{"formula": "YPtInAl4", "sg": "P4/mmm", "xc": "GGA-PBEsol", "bulk resistivity at room temperature [uOhm cm]": 18}
{"formula": "YCo2B2", "sg": "I4/mmm", "xc": "GGA-PBEsol", "bulk resistivity at room temperature [uOhm cm]": 11}
{"formula": "V2PtGa", "sg": "P4/mmm", "xc": "r²SCAN", "bulk resistivity at room temperature [uOhm cm]": 28}
{"formula": "TaHfW4Mo2", "sg": "P-4m2", "xc": "r²SCAN", "bulk resistivity at room temperature [uOhm cm]": 6}
{"formula": "BaNiGa2", "sg": "R-3m", "case": "on the lattice of BaIrGa2", "xc": "r²SCAN", "bulk resistivity at room temperature [uOhm cm]": 46}
{"formula": "MoPd5", "sg": "P-62m", "xc": "r²SCAN", "bulk resistivity at room temperature [uOhm cm]": 47}
{"formula": "LaCu4Ga", "sg": "Cmmm", "xc": "r²SCAN", "bulk resistivity at room temperature [uOhm cm]": 20}
{"formula": "LaPt2ZnSi2", "sg": "P-3m1", "xc": "r²SCAN", "bulk resistivity at room temperature [uOhm cm]": 43}
{"formula": "beta-MoNi4", "experimental value": "resistivity = 48 μΩ cm (298 K)", "xc": "GGA-PBEsol", "bulk resistivity at room temperature [uOhm cm]": 32}
{"formula": "MoRu3", "sg": "Pmm2", "xc": "GGA-PBEsol", "bulk resistivity at room temperature [uOhm cm]": 15}
{"formula": "Zr6PtAg", "sg": "Pm-3", "xc": "GGA-PBEsol", "bulk resistivity at room temperature [uOhm cm]": 71}
{"formula": "NiAu3", "sg": "I4/mmm", "xc": "r²SCAN", "bulk resistivity at room temperature [uOhm cm]": 3}